Computed values

| crystal | symmetry | system | observed | theory | result |
|---|---|---|---|---|---|
| rhombohedral Sb₂Se₂Te | R3̄m, rhombohedral | ε_biax = +1% in the (0001) plane | - | LDA | lowest zone-centre optic mode frequency (negative when imaginary) 59.69 cm⁻¹ |
| trigonal scandium indium gallium oxide Sc₂InGaO₆ | P3̄m1, trigonal | ε_biax = +1% in the (0001) plane | - | PBEsol | lowest zone-centre optic mode frequency (negative when imaginary) 64.29 cm⁻¹; average electronic part of the relative permittivity 4.847 |
| trigonal ordered Sn₀.₂Si₀.₈C | P3m1, trigonal | ε_biax = +1.6% in the (0001) plane | - | GFN1-xTB (tight binding) | lowest zone-centre optic mode frequency (negative when imaginary) 87.46 cm⁻¹ |
| tetragonal calcium zirconium titanium oxide Ca₂ZrTiO₆ | P4/mmm, tetragonal | - | - | rigid-ion Morse (force field) | lowest zone-centre optic mode frequency (negative when imaginary) -36.33 cm⁻¹ |
| beta-Si₃N₄ | - | P63 starting geometry | electronic permittivity 4 | PBEsol | lowest zone-centre optic mode frequency (negative when imaginary) 173.9 cm⁻¹; average electronic part of the relative permittivity 4.317 |
| wurtzite ZnSe | P63mc | +1% biaxial strain in the (0001) plane | - | vdW-DF-cx | lowest zone-centre optic mode frequency (negative when imaginary) 61.01 cm⁻¹ |
| trigonal Bi₂SbS₃ | P3̄m1, trigonal | - | - | PBEsol | lowest zone-centre optic mode frequency (negative when imaginary) 55.90 cm⁻¹ |
| molybdenum telluride MoTe₂ | - | 2D sheet, strained -2.4% along both in-plane axes | - | Stillinger-Weber (force field) | lowest zone-centre optic mode frequency (negative when imaginary) 116.6 cm⁻¹ |